NiAsO3 (P1), (10-1) surface | r²SCAN (remark: may be polar) | E_surf 0.86 J m⁻²
Ba₃FeSbO₇ (I4mm) | r²SCAN+U | computed minimum direct energy gap 1.97 eV
ScAlTe₃ (Cmc2₁) | HSE06 | computed minimum direct energy gap 1.33 eV | computed electronic band gap Eg with SOC included 1.07 eV
K₂Cu₂ZrTe₄ (Fmm2) | r²SCAN+rVV10 | density 5.15 g/cm3 | energy above the lowest-energy combination of other phases 98 meV per atom | cohesion energy 3.67 eV per atom
SrBi₂O₆(21̄1̄2) (P3̄1m) | r²SCAN+rVV10 | E_surf 0.98 J m⁻²
SrGeTeO₆ (P312) | derived from HSE06, and from the study of doping limits (r²SCAN, against HSE06's band edges) | separation of the n-type and p-type Fermi-level pinning energies 2.84 eV
GdCu₆O₈I (Fm3̄m) | r²SCAN+U | shear modulus G 55 GPa | modulus of elasticity 147 GPa
Y₂Pd₄Ga₃ (Cmce) | r²SCAN | magnetic moment 0.00 μB/atom
Nd₂S₃ (neodymium sesquisulfide) (Pnma) | HSE06+D3 (remark: 4f moments left out) | magnetic moment 0.00 μB/atom
K₄ZrSe₄ (P4₂/nmc) | r²SCAN+rVV10 | mean atomic volume 34.3 Å3/atom
Sr₃GdAl₈ (R3m) | r²SCAN+rVV10 | particle elongation (Gibbs–Wulff construction) 1 | ECS flatness 1.07 | weighted surface energy of the Wulff shape 1.038 J m⁻² | E_form (5 nm NP) -0.163 eV per atom | degree of sphericity of the equilibrium crystal habit 0.97
Cu₂CdGeTe₂S₂ (C2) | HSE06 | HSE06 hole complexity factor 1.0 | HSE06 hole effective mass along the lightest direction 0.25 m0 | HSE06 hole effective mass along the heaviest direction 1.42 m0 | smallest HSE06 direct gap between the top two valence bands near the band edge 0.08 eV | assured HSE06 complexity factor for holes 1.0 | assured hole DOS mass mdh calculated with the HSE06 hybrid functional 0.45 m0
GdInO₃ (gadolinium indate) (P6₃cm) | r²SCANh | computed electronic band gap 3.27 eV
Ca₃Ni₄Ge₄ (I4̄3m) | r²SCAN | shear modulus G 44 GPa | modulus of elasticity 114 GPa
SrCdO₂ (Pnma) | r²SCAN | electronic part of the relative permittivity at the r²SCAN level 4.49
Ba₃Ti₃O₈ (Cmcm), spin-unpolarized | r²SCAN | formation energy from the elements -3.24 eV per atom
Sr₂₃SnNb₄O₃₂ (Cm) | HSE06 | mean atomic volume 17.3 Å3/atom
LuGaO₃ (P6₃cm) | HSE06 | n-type Fermi surface complexity factor Nv*K* from HSE06 1 | smallest principal electron effective mass (HSE06) 0.36 m0 | effective mass m* of electrons along the axis of largest mass from the HSE06 hybrid functional 0.40 m0 | minimum vertical separation between the two lowest conduction bands near the CBM (HSE06) 1.11 eV | assured electron Fermi-surface complexity factor Nv*K* at the HSE06 level 1 | assured DOS mass md* for electrons from HSE06 0.37 m0
La₁₅InMo₈O₄₈ (Cm) | HSE06 | formation energy from the elements -2.85 eV per atom
FeCo₃Al₂(110) (P4/mmm) | RPBE | workfunction 4.65 eV
Ru₂NbAl(100) (Fm3̄m) | r²SCAN | workfunction 3.60 eV
NiCuSb2 (P-3m1), (10-10) surface | the study of adsorption in HSE06 (starting from r²SCAN's structures) | E_ads(H) from HSE06 0.094 eV | energy of adsorption of CO from the Heyd–Scuseria–Ernzerhof (HSE06) functional -0.44 eV | HSE06 adsorption energy difference E_ads(H) − E_ads(CO) 0.53 eV
Sr₂Bi₂O₂Te₃ (C2/m) | r²SCAN | mean atomic volume 28.6 Å3/atom
KEuAsSe₃ (P2₁/c) | the Hubbard-I limit (on PBEsol, with multiplets scaled to measurement) | valence state of the f-block ion (Hubbard-I limit) 2
Mo3Zn2AlN (Fd-3m) | r²SCAN | formation energy from the elements -0.28 eV per atom
AgZn₂BO₄(114) (I4̄2m) | r²SCAN | E_surf 1.04 J m⁻²
Pt₉Ag₁₇Cd (R3m), spin-unpolarized | r²SCAN | formation energy from the elements -0.07 eV per atom
TaCo₂B₂ (C2/m) | r²SCAN | formation energy from the elements -0.30 eV per atom
defect chalcopyrite zinc gallium sulfide | r²SCAN | density 3.77 g/cm3 | energy above the lowest-energy combination of other phases -30 meV per atom | cohesion energy 3.58 eV per atom; vs observed: density 3.8 g/cm³ (thiogallate)
Ga2BiP (I-42d), interstitial H | r²SCAN+rVV10 (remark: may include the filling of a band) | interstitial hydrogen binding energy -1.39 eV
Y₂Hf₂N₃(311̄) (C2/m) | RPBE | RPBE molecular adsorption energy of N₂ -2.01 eV
1T-titanium(IV) sulfide | G₀W₀@r²SCAN | computed energy of the minimum direct gap above Eg in G₀W₀ with SO coupling 0.52 eV